{"formula": "BiTeF", "sg": "P4/nmm", "xc": "r2SCAN", "mean atomic volume [Å³ per atom]": 23}
{"formula": "PbGe₂Te₃", "sg": "P3m1", "xc": "r²SCAN+rVV10", "mean atomic volume [Å³ per atom]": 29}
{"formula": "Cs3TaTe4", "sg": "Pnma", "case": "no spin", "xc": "r²SCAN+rVV10", "mean atomic volume [Å³ per atom]": 46}
{"formula": "NaPt₂Si₂", "sg": "I4/mmm", "xc": "LDA", "mean atomic volume [Å³ per atom]": 17}
{"formula": "Li2CaSn2Te4", "sg": "R3m", "xc": "r²SCANh", "mean atomic volume [Å³ per atom]": 29}
{"formula": "BaMgCd₄P₄", "sg": "P3̄m1", "xc": "r2SCAN", "mean atomic volume [Å³ per atom]": 23}
{"formula": "Au4Be3", "sg": "Im-3m", "xc": "PBEsol", "mean atomic volume [Å³ per atom]": 14}
{"formula": "ZnGa3Al3", "sg": "R3", "xc": "r2SCAN", "mean atomic volume [Å³ per atom]": 16}
{"formula": "KLiSi2", "sg": "I41/acd", "xc": "r2SCAN", "mean atomic volume [Å³ per atom]": 29}
{"formula": "ordered Cd₀.₈Zn₀.₂Te", "sg": "R3m", "xc": "HSE06+D3", "mean atomic volume [Å³ per atom]": 32}
{"formula": "VTcN₄H₄", "sg": "Pm", "xc": "r²SCAN+rVV10", "mean atomic volume [Å³ per atom]": 8}
{"formula": "RuAsTe", "sg": "P2₁/c", "xc": "r²SCAN+rVV10", "mean atomic volume [Å³ per atom]": 20}
{"formula": "ordered Sr₂.₅Ca₀.₅SnSe₂S₂", "sg": "Cm", "xc": "r²SCAN+rVV10", "mean atomic volume [Å³ per atom]": 28}
{"formula": "PbMo₆S₈", "sg": "R3̄", "xc": "r2SCAN", "mean atomic volume [Å³ per atom]": 19, "measured": "volume = 18.63 Å³/atom (diffraction)"}
{"formula": "Sr₃Al₂O₆", "sg": "P2₁/c", "xc": "HSE06", "mean atomic volume [Å³ per atom]": 15}
{"formula": "Mg₈Ni₅O₁₄", "sg": "P1̄", "xc": "r²SCAN+U", "mean atomic volume [Å³ per atom]": 9}